Computed values

Measurements on bulk SrPd2Ge2 (I4/mmm) find a band gap of 0 eV (a metal, no gap). We ran optB88-vdW on the (100) face of SrPd2Ge2 in No. 139 (film 6.5 angstroms in thickness) and found that its theoretical electronic band gap is 0.00 eV. When a sheet of InGaSe2 in P-3m1 (2 layers) is calculated with HSE06@PBE, the ionization potential (IP) is 5.85 eV. When ScInN2 in P3m1 is calculated with PET-OMAD-S (machine-learned potential), the lowest optical phonon frequency at Γ (imaginary shown as negative) is 115.3 cm-1. When ordered NiGe0.5Si0.5 in No. 26 is calculated with revPBE, the density of states within about 0.2 eV of the Fermi energy is 0.281 states/eV per atom. When MoAlSi in No. 153 is calculated with GGA-PBEsol, the cell length a is 4.717 angstrom and the lattice constant c is 6.574 angstrom. We ran GGA-PBE on CaMg4O5 in No. 166 (remark: doubtful: it includes the strain energy of another functional's geometry) and found that its enthalpy of formation is -2.67 eV per atom. When ordered W0.5Mo0.5N in No. 156 is calculated with revTPSS, the density of states within about 0.4 eV of the Fermi energy is 0.381 states/eV per atom. When the (100) face of ordered GaP0.4As0.6 in No. 44 (film 7.9 angstroms in thickness) is calculated with MACE-MPA-0 (machine-learned potential), the surface energy per unit area is 0.61 J/m². Experimentally, InSe (P63/mmc) has a band gap of 1.34 eV (as the energy of the lowest free exciton, at 17 K, by optical absorption, on a single crystal). We ran r²SCAN+D3(BJ)-ATM on As substituting for Se (AsSe) in beta-InSe (1 out of 16) and found that its theoretical largest spacing between adjacent energy levels near the Fermi level is 0.530 eV and its theoretical energy separation between the highest filled and lowest empty states is 0.000 eV. We ran GGA-PBEsol on the (010) face of AgS in No. 15 (film 8.5 angstroms in thickness) and found that its surface energy per unit area is 0.79 J/m². We ran AM05 on HfMoCO in No. 156 and found that its density of states within about 0.4 eV of the Fermi energy is 0.412 states/eV per atom. When AgP2BiSe6 in No. 4 is calculated with GGA-PBE, the density is 4.812 g/cc, the ⟨dNN⟩ is 2.316 angstrom, the cell length a is 7.144 angstrom, the lattice parameter b is 7.834 angstrom, the lattice constant c is 10.52 angstrom and the conventional unit-cell parameter β is 91.15 deg. When InVC2 in No. 186 is calculated with PET-OMat-S (machine-learned potential), the C44 is 31.72 GPa. We ran GGA-PBE on N substituting for O (NO) in rutile-type IrO2 (1 out of 16) and found that its density of states within about 0.4 eV of the Fermi energy is 0.455 states/eV per atom. Measurements on bulk LiNbO3 (R3c) find a smallest direct gap of 4.12 eV (optical absorption). When the (11-20) face of ferroelectric LiNbO3 in No. 161 (film 10.3 angstroms in thickness) is calculated with PBE0@PBE, the theoretical minimum direct band gap is 5.754 eV. We ran PBE0@PBE on a sheet of HfNCl in Pmmn (1 layer) and found that its ionization potential (IP) is 7.19 eV. When Al substituting for Nb (AlNb) in SnNbS4 in No. 156 (1 out of 4) is calculated with r²SCAN, the density of states within about 0.4 eV of the Fermi energy is 0.220 states/eV per atom. When ScVSiGe in No. 26 is calculated with GGA-PBEsol, the theoretical electronic band gap is 0.00 eV. When the (001) face of YbTe in No. 225 (film 15.6 angstroms in thickness) is calculated with HSE03 (remark: 4f levels left out), the electron affinity (EA) is 3.05 eV. When a 2D sheet of ordered InTe0.25Se0.5S0.25 in No. 6 (1-layer) is calculated with PBEsol+D3(BJ), the theoretical electronic band gap is 1.56 eV. When neutral Na on the Nb site (NaNb) in KNaSbNbO6 in No. 216 (supercell size: 40 atoms) is calculated with r²SCAN (remark: doubtful: the moment doesn't fit the electron count, so bands are partly filled on this k-mesh), the theoretical largest spacing between adjacent energy levels near the Fermi level is 2.903 eV and the theoretical energy separation between the highest filled and lowest empty states is 0.000 eV. When the neutral O interstitial (O(i)) in TiTaNbC3 in No. 6 (24 atoms per supercell, pure elements as reference) is calculated with r²SCAN (remark: doubtful: it includes the strain energy of another functional's geometry), the formation energy is 2.54 eV. When a neutral Hf vacancy (VHf) in Ti3HfCN3 in No. 160 (32-atom simulation cell, +4.5% equibiaxial strain parallel to (0001)) is calculated with optB86b-vdW, the density of states within about 0.4 eV of the Fermi energy is 0.325 states/eV per atom. We ran PBE+D3 on a neutral O vacancy (VO) in 2H delafossite CuInO2 (32 atoms per supercell, pure elements as reference) (remark: doubtful: it includes the strain energy of another functional's geometry) and found that its formation energy is 3.66 eV.